Within DFT-r2SCAN, oxygen substituting for nitrogen in TaWN2 (#187) (5.56% O doping) is found to have a lattice constant a of 2.901 Å, a lattice constant c of 5.826 Å, a mean distance from the doped site to its 6 nearest neighbours of 2.300 Å and a change in volume per atom of 0.842 %. Within SevenNet-l3i5 (machine-learned potential), the (0001) face of Zr3C2 (#167) (slab thickness = 10.7 Å) is found to have a surface energy of 0.7 J/m². Within DFT-PBEsol, ScAuGe (#216) is found to have a hole mass (harmonic mean over directions) of 0.242 m_e, a shear modulus (Hill average) of 44.80 GPa, a Young's modulus (Hill average) of 118.2 GPa, an elastic constant C11 of 146.7 GPa, an elastic constant C12 of 89.93 GPa and an elastic constant C44 of 60.84 GPa. Within DFT-PBEsol, Fe3Co (#65) is found to have a net magnetic moment of 2.3 μB per atom. In the lab, Fe3Co (phase not stated) shows a saturation moment per atom of 2.5 μB (approximate peak value of Fe-Co alloys near this composition). Within DFT-PBE, orthorhombic PtSi (Pnma) is found to have a lattice constant a of 5.658 Å, a lattice constant b of 3.635 Å, a lattice constant c of 5.978 Å, a density of 12.06 g/cm³, a mean distance to the nearest neighbour of 2.437 Å and a shortest distance between two atoms of 2.437 Å. In experiments on it, a = 5.595, b = 3.603, c = 5.932 Å (diffraction, on the paper's own axes) and the density is 12.4 g/cm³ (300 K). hcp Pb (P63/mmc) was studied in DFT (LDA), where its density of states within about 0.2 eV of the Fermi level equals 0.528 states/eV per atom. Within B3LYP, GeSi2 (P3m1) is found to have a computed widest gap near the Fermi level of 1.331 eV and a computed gap between filled and empty levels of 1.331 eV. Within DFT-PBEsol, Se substituting for As (site 4 of 4) in Ga3Al2As4Sb (R3m) (25% Se) is found to have a computed gap between filled and empty levels of 0.000 eV. Within DFT-r2SCAN, neutral selenium on the magnesium site in MgCdSe2 (#156) (36-site supercell, all Δμ = 0 relative to the elemental phases) is found to have a formation energy of 4.7 eV. Within DFT-r2SCAN, In2Al2P3As (Amm2) is found to have a density of 3.983 g/cm³, a mean distance to the nearest neighbour of 2.437 Å, a lattice constant a of 4.056 Å, a lattice constant b of 8.085 Å, a lattice constant c of 11.48 Å and a mean distance from Al to its 4 nearest neighbours of 2.410 Å. Manganese substituting for cobalt in CoNi3Si4 (#146) (sublattice concentration 1/4) was studied in DFT-PBE, where its lattice constant a equals 6.355 Å, its lattice constant c equals 7.756 Å, its mean distance from the doped site to its 7 nearest neighbours equals 2.385 Å and its change in volume per atom equals 0.181 %. Within WC, neutral zirconium on the hafnium site in HfZr4 (#187) (40-atom supercell) is found to have a density of states within about 0.4 eV of the Fermi level of 1.171 states/eV per atom.